| compound | space group | system | experimental value | method | volume per atom [Å³/atom] |
|---|---|---|---|---|---|
| MoSi | No. 198 | - | - | DFT-LDA | 14.0 |
| BeCu₂SnTe₄ | No. 121 | - | - | PET-OMat-S (machine-learned potential) | 27.5 |
| Zn₄SSe₂Te | No. 115 | - | - | GGA-PBEsol | 22.9 |
| Pt2Rh3Au4 | Fmm2 | - | - | PET-OMat-S (machine-learned potential) | 16.1 |
| beta-PbO | Pbcm | -1% biaxial strain in the (100) plane | unstrained PbO (Pbcm): volume 19.22 Å³/atom (diffraction) | r²SCAN+rVV10 | 18.9 |
| K₃Na₆AsP₂ | No. 71 | - | - | DFT-LDA | 22.1 |
| ScGaAlN₃ | No. 164 | - | - | r²SCAN+SOC | 9.7 |
| TbCu₂Al₃ | No. 191 | - | - | PET-OMat-S (machine-learned potential) | 16.8 |
| ordered Hg₀.₇₅Zn₀.₂₅Se | No. 38 | under an applied pressure of 2 GPa | - | GGA-PBEsol | 26.2 |
| MgCdZn₂S₄ | No. 111 | - | - | mBEEF | 22.1 |
| Cs₂KAlH₆ | No. 225 | - | - | DFT-LDA | 15.7 |
| Na₂Te₅ | No. 12 | - | - | HSE06 hybrid DFT | 34.0 |
| BeTe (beryllium telluride) | No. 216 | uniaxial strain ε = +1% along [001] | - | GGA-PBEsol | 22.2 |
| MgBi₂F₈ | No. 12 | - | - | rVV10 | 14.6 |
| Cd₃HgZn₂TeSe₅ | No. 8 | - | - | DFT-LDA | 26.5 |
| K₂ZrF₆ (dipotassium hexafluorozirconate) | No. 162 | - | K2ZrF6 (Cmcm): volume 14.46 Å³/atom (diffraction) | HSE06 hybrid DFT | 18.6 |
| Pb₄Sn₂SeTe₅ | No. 156 | - | - | GGA-PBEsol | 31.8 |
| TiGaSb | No. 129 | - | - | r2SCAN meta-GGA | 19.2 |
| ordered Hg₀.₂Cd₀.₈Se | No. 160 | - | - | r2SCAN meta-GGA | 29.0 |
| Pt4CuAgGa2 | Cmmm | - | - | HSE06 hybrid DFT | 14.7 |
| BaSrMgWO₆ | No. 216 | under an applied pressure of 7.5 GPa | - | HSE06 hybrid DFT | 12.3 |
| Cd4SeTe3 | Pmm2 | - | - | Stillinger-Weber (force field) | 32.3 |
| ordered CuGa₀.₅In₁.₅ | No. 115 | - | - | WC | 19.4 |
| Ge₂Si₇C | No. 160 | - | - | r2SCAN meta-GGA | 18.6 |
| Pd3PtS4 | Fmmm | - | - | r2SCAN meta-GGA | 18.8 |
| LaYV₂O₈ | No. 119 | - | - | HSE06 hybrid DFT | 14.2 |
| Rb₂MgCl₂Br₂ | No. 139 | - | - | MACE-MPA-0 (machine-learned potential) | 32.2 |
| DyIrSi₃ | No. 107 | - | - | HSE12s | 16.8 |
| MnPd₂Cu | No. 225 | - | - | MACE-MPA-0 (machine-learned potential) | 14.3 |
| NaRb₂TlCl₆ | No. 148 | - | - | HISS | 29.3 |
| Hf2Pt2ZnHg | C2/m | - | - | r²SCAN+SOC | 17.8 |
| LaRuCuB2 | I-4m2 | - | - | vdW-DF | 15.3 |